PBEsol+DMFT gives Cl replacing S (site 4 of 4) in V2TaMoS8 (P-6m2, #187) (1 in 24) a maximum dynamically screened moment of a d shell in the paramagnetic state of 0.599 Bohr magnetons and a maximum short-time (τ = 0) d-shell moment of 1.852 Bohr magnetons.

GGA-PBEsol predicts that the (110) surface of YRhSb (F-43m) (9.1 Å film) has an electronic density of states near the Fermi level (within about 0.2 eV) of 0.731 states/eV per atom.

HSE06+D3 predicts that LiYI4 (P2/m) has a cell parameter a of 7.514 Å, a unit cell dimension b of 4.325 Å, a c-axis lattice parameter of 7.424 Å, a density of 4.359 g/cm^3, a mean nearest-neighbour (NN) spacing of 2.999 Å and a β (conventional cell) of 107.7 deg.

GGA-PBEsol gives the IrB (11-20) surface (P-6m2, #187) (10.6 Å film) a work function φ of 5.4 eV.

GGA-PBEsol predicts that Li replacing Au in Zr3Au2Al (Fd-3m, #227) (1 in 8) (remark: doubtful: the moment doesn't fit the electron count, so bands are partly filled on this k-mesh) has a total magnetization of the cell of 0.555 Bohr magnetons and a maximum local spin moment of 0.069 Bohr magnetons.

r²SCAN predicts that Zn7S2Se5 (Cm, #8) has a cell parameter a of 6.842 Å, a unit cell dimension b of 3.950 Å and a c-axis lattice parameter of 22.69 Å.

HSE predicts that CaScInO4 (Cmc2_1, #36) has a volume of 12 Å^3/atom.

HISS gives the Cs2RbFeF6 (110) surface (Fm-3m, #225) (9.7 Å film) a calculated electronic band gap of 6.1 eV.

r²SCAN predicts that the PdNi2Si4 (11-20) surface (R-3m, #166) (9.1 Å film) has a γ_surf of 1.6 J m⁻².

GGA-PBEsol gives an isolated sheet of Sn2NiF6 a maximum local spin moment of 1.660 Bohr magnetons.

HSE gives Cs4Ca2Cl4IBr3 (Amm2, #38) a formation energy of -2.2 eV per atom.

HSE gives a neutral Te-site vacancy in Zr2N2Te (P-3m1, #164) (30-atom cell, from the pure elements) (remark: doubtful: it includes the strain energy of another functional's geometry) an energy of formation of 2.3 eV.

HSE gives a neutral O vacancy (3-fold site) in In6ReO12 (R-3) (38-atom cell, from the pure elements) (remark: doubtful: it includes the strain energy of another functional's geometry) an energy of formation of 2.6 eV.

r²SCAN gives Zr6C5O (C2/m, #12) an elastic Debye temperature θ_D of 715.5 K.

vdW-DF2 gives a slab model of the (110) surface of AuAg8 (about 12 Å thick ({100} on the underlying cubic axes)) a work function φ of 4.7 eV.

r²SCAN predicts that AgCu2GaS4 (Pmn21) has a cell parameter a of 7.610 Å, a unit cell dimension b of 6.411 Å, a c-axis lattice parameter of 6.317 Å, a density of 4.665 g/cm^3, a mean nearest-neighbour (NN) spacing of 2.292 Å and a minimum interatomic distance of 2.262 Å.

HSE predicts that Si substituting for N in Na5WNO4 (Cmc21) (1 in 4) (remark: doubtful) has a calculated largest energy gap near the Fermi level of 1.254 eV, a calculated energy gap between occupied and unoccupied states of 0.727 eV, a total magnetization of the cell of 1 Bohr magnetons and a maximum local spin moment of 0.285 Bohr magnetons.

DD-RSH-CAM predicts that Br replacing Cl (2-fold site) in H8CdCuO4Cl4 (P-1, #2) (1 in 12) (remark: doubtful) has a calculated largest energy gap near the Fermi level of 6.346 eV.

AM05 gives the LaPtAuSi2 (100) surface (P4/nmm, #129) (12.9 Å film) (remark: doubtful: it includes the strain energy of another functional's geometry) a γ_surf of 1.5 J m⁻².

LAK predicts that Rb2TeBr3ClI2 (Cm) has a m_h* (harmonic average over directions) of 1.052 m_e.

In the lab, MgFe6Ge6 (P6/mmm) shows an ordered moment of 1.59 μB (for Fe, powder neutron diffraction). HSE gives MgFe6Ge6 (P6/mmm, #191) an electronic density of states near the Fermi level (within about 0.4 eV) of 0.353 states/eV per atom, a spin polarisation near the Fermi level of -30.16 % and a maximum local spin moment of 2.830 Bohr magnetons.

r2SCAN+SOC gives Ag replacing Hf in HfNi2Si2 (I4/mmm, #139) (1 in 5) a substitution energy of 3.7 eV.

optB88-vdW predicts that neutral antisite Ba on the Bi sublattice in BaAgBiS3 (P2_1/m, #11) (24-atom cell) (remark: doubtful) has a total magnetization of the cell of 0.245 Bohr magnetons and a maximum local spin moment of 0.031 Bohr magnetons.

HISS gives Mn replacing Co in Ta2CrCo3 (R-3m, #166) (1 in 12) an electronic density of states near the Fermi level (within about 0.4 eV) of 0.486 states/eV per atom.

HSE predicts that the Fe4ZnGa (010) surface (C2/m, #12) (4.0 Å film) (remark: doubtful: it includes the strain energy of another functional's geometry) has a γ_surf of 1.5 J m⁻².

SCAN gives IrGe4 (P3_121, #152) an electronic density of states near the Fermi level (within about 0.4 eV) of 0.218 states/eV per atom.

r²SCAN predicts that SrSb2 (P2_1/m, #11) has a volume of 33 Å^3/atom.

r²SCAN gives Ru replacing Al in rhombohedral perovskite LaAlO3 (7.14% Ru) a cell parameter a of 5.397 Å, a c-axis lattice parameter of 13.12 Å, an average distance from the impurity site to the 6 nearest atoms of 2.013 Å and a lattice volume change on a per-atom basis of 1.176 %.

r²SCAN predicts that As replacing Si (site 1 of 2) in Hf5Si4 (P4_12_12, #92) (1 in 16) has an electronic density of states near the Fermi level (within about 0.4 eV) of 0.457 states/eV per atom.

r2SCAN+SOC predicts that a neutral Fr vacancy in FrGaP (Immm) (30-atom cell) has an electronic density of states near the Fermi level (within about 0.4 eV) of 0.209 states/eV per atom.

r2SCAN+SOC predicts that Au7Ag5 (C2/m) (remark: doubtful) has an electronic density of states near the Fermi level (within about 0.4 eV) of 0.251 states/eV per atom.

r²SCAN gives a neutral W-site vacancy (site 3 of 3) in V3W3N4 (P4mm, #99) (40-atom cell, from the pure elements) (remark: doubtful) an energy of formation of -0.5 eV.